| formula | symmetry | system | method | result | experimental value |
|---|---|---|---|---|---|
| CsMn2PO | I4mm, no. 107 | - | r2SCAN+rVV10 | calculated Eg^dir 0.88 eV | - |
| MnO | P-6m2, no. 187 | element: Mn | PBEsol+U+V (U and V by linear response) | maximum local magnetic moment (PBEsol+U+V) 4.27 μ_B | - |
| BaFe4O7 | P1 | - | r2SCAN+U | maximum on-site magnetic moment 3.85 μ_B; saturation magnetization 0.00 T; energy of the lowest non-ferromagnetic order relative to the ferromagnetic state -212.9 meV per magnetic atom | - |
| CuTa2S4 | P3m1, no. 156 | - | r2SCAN+rVV10 | mass per unit volume 7.47 g cm⁻³; energy above the convex hull of competing phases 24 meV/atom; atomisation energy per atom 5.80 eV/atom; total DOS at the Fermi energy 0.31 per eV per atom | - |
| Ag3Au2In5Se10 | Cm, no. 8 | - | r2SCAN+rVV10 | G-modulus 11 GPa; elastic modulus 29 GPa | - |
| Sr2MnGe2O7 | P-42_1m, no. 113 | - | DFT-r2SCAN | E_f -2.42 eV/atom | - |
| CoH3TeO6 | P63 | compare: mixture | RPBE against the same mixture | RPBE reaction energy for formation from the competing phases 20 meV/atom | - |
| VMo2P3 | P-6m2, no. 187 | - | DFT-r2SCAN | mass per unit volume 6.62 g cm⁻³; energy above the convex hull of competing phases 18 meV/atom; atomisation energy per atom 5.11 eV/atom; total DOS at the Fermi energy 0.56 per eV per atom | - |
| SrCrHO2 | P4/mmm, no. 123 | - | r2SCAN+U+rVV10 | calculated Eg^dir 1.26 eV | - |
| Sr2PbO4 | Pbam | - | DFT-PBE | E_f -2.05 eV/atom | formation enthalpy = -1565 kJ/mol (powder, 298.15 K, isoperibol solution calorimetry in 6M HCl) |
| ScTaNi2Sn2 | P-4m2 | - | DFT-r2SCAN | calculated Eg 0.00 eV | - |
| LaAuZn | P6_3/mmc, no. 194 | - | DFT-r2SCAN | E_f -0.72 eV/atom | - |